* GeSb2Te4, sheet: rev-vdW-DF2 conduction band minimum below the vacuum level 4.3 eV
* FeCoNi (Amm2, No. 38), biaxial ε$_{∥}$ = -1.5%, (001) plane: EAM (force field) strain energy E$_{s}$ 3.703 meV/atom, ⟨σ$_{∥}$⟩ (tension positive) -3.678 GPa
* Pd$_{5}$PtGeSi$_{2}$ (Amm2, No. 38): PET-OMat-S (machine-learned potential) (remark: without LO-TO splitting) highest-frequency Γ mode without LO–TO splitting 375 cm^-1
* H$_{4}$NiO$_{2}$BrCl (Cm, No. 8): MS2 maximum spin magnetic moment on a single atom 1.645 μ_B
* PbNiAsO$_{4}$ (P$\bar{1}$, No. 2): PBE+U maximum spin magnetic moment on a single atom 1.060 μ_B
* HfVO$_{4}$ (Pc, No. 7), magnetic ordering: ferromagnetic: r2SCAN meta-GGA net spin moment 0.2 Bohr magnetons per atom
* ordered Zr$_{0.75}$Ti$_{0.25}$O$_{2}$ (P$\bar{4}$m2, No. 115): MACE-MPA-0+D3(BJ) (machine-learned potential) formation energy per atom -3.4 eV per atom
* MgNb$_{2}$Se$_{6}$ (P4$_{2}$/mnm, No. 136): DFT (PBE) unit-cell edge length a 6.347 Å, unit-cell parameter c 11.08 Å, ρ$_{calc}$ 5.089 g/cc, avg. NN distance r$_{NN}$ 2.548 Å
* HfZrGeO$_{6}$ (P3m1, No. 156): DFT (PBE) single-crystal elastic constant C13 199.8 GPa, single-crystal elastic constant C33 264.5 GPa, single-crystal elastic constant C44 173.2 GPa, ν (Hill average) 0.353, longitudinal wave velocity of the polycrystalline aggregate 6.472 km s⁻¹, v$_{t}$ (polycrystal) 3.087 km s⁻¹
* GeSnI4, sheet, -1.5% biaxial strain in its plane: PBEsol+D3 ionization energy 5.6 eV
* MnAl$_{3}$N (P4/mmm, No. 123): DFT (PBEsol) net spin moment 0.5 Bohr magnetons per atom
* Cu2O (Pn-3m), at 3 GPa: rigid-ion Morse (force field) atomic volume 13 Å³/atom [experiment: Cu2O (Pn-3m) at ambient pressure: volume = 12.96 Å³/atom (diffraction)]